DFT results

compound & symmetry & system & theory & remark & volume [Å³ per atom] & measured \\
\hline
CS2 & Pnma & - & vdW-DF3-opt2 & - & 24.7 & - \\
Co$_4$NiPt$_4$Cu & Cm & under 4.5 GPa pressure & MACE-MPA-0 (machine-learned potential) & - & 13.0 & - \\
CuPAsN & I2$_1$2$_1$2$_1$ & - & DFT-PBEsol & - & 14.3 & - \\
ordered Zn$_{0.5}$Cd$_{0.5}$S$_{0.5}$Se$_{0.25}$Te$_{0.25}$ & Aem2 & - & PET-OMat-S (machine-learned potential) & - & 26.2 & - \\
Ta$_3$Ga$_4$ & Immm & - & DFT-r2SCAN & - & 16.1 & - \\
CrCoTe & Cmcm & under 4 GPa pressure & optB86b-vdW & - & 16.8 & - \\
GdY3Cu2O8 & Amm2 & +2% uniaxial strain along [010] & DFT-r2SCAN & - & 12.6 & - \\
hexagonal U$_3$O$_8$ & - & - & DFT-PBEsol & - & 14.8 & U3O8 (C222): volume = 15.08 Å³/atom (diffraction) \\
Zr$_2$PdMn$_3$Al$_2$ & P3m1 & spin polarisation off & DFT-r2SCAN & - & 15.6 & - \\
Rh$_4$Fe & R$\bar{3}$m & - & DFT-PBEsol & - & 13.1 & - \\
Ba$_3$Y$_4$O$_9$ & R3 & +1.2% (0001) biaxial strain & PET-MAD-S 1.6 (machine-learned potential) & doubtful & 17.4 & - \\
alpha-AgSbS2 & C2/c & started as C2 & DFT-r2SCAN & - & 24.2 & volume = 23.17 Å³/atom (diffraction) \\
Cs$_2$RbAgF$_6$ & Fm$\bar{3}$m & - & DFT-r2SCAN & - & 20.7 & - \\
MoIrNi & P21/m & - & DFT-HSE06 & - & 13.2 & - \\
C6H10INO2 & P-1 & - & PET-OMat-S+D3(BJ) (machine-learned potential) & - & 9.8 & volume = 10.57 Å³/atom (293 K, diffraction) \\
Fe$_3$In$_2$Si$_4$ & Cmcm & - & DFT-r2SCAN & - & 13.8 & - \\
rhombohedral BS & - & - & r²SCAN+rVV10 & - & 13.7 & - \\
W$_8$Pt & I4/mmm & under 16 GPa pressure & DFT-PBEsol & - & 15.0 & - \\
CsCl-type PuTe & - & - & DFT-PBEsol & - & 26.0 & PuTe (Fm-3m): volume = 29.55 Å³/atom (diffraction) \\
YSc2Pd3 & P4/mmm & at 10 GPa & DFT-PBEsol & - & 17.2 & - \\
Mn$_5$Ru & Amm2 & - & r²SCAN+rVV10 & - & 10.9 & - \\
PdIn$_2$Br$_4$Cl$_2$ & I4/mmm & under uniaxial strain of -0.5% in the [001] direction & DFT-r2SCAN & - & 28.6 & - \\
Na$_3$Ba$_3$Sb$_2$Bi & P$\bar{6}$2m & under 3 GPa pressure & vdW-DF3-opt2 & - & 32.0 & - \\
CoRhAs2 & P21/m & - & PET-OMat-S (machine-learned potential) & - & 14.7 & - \\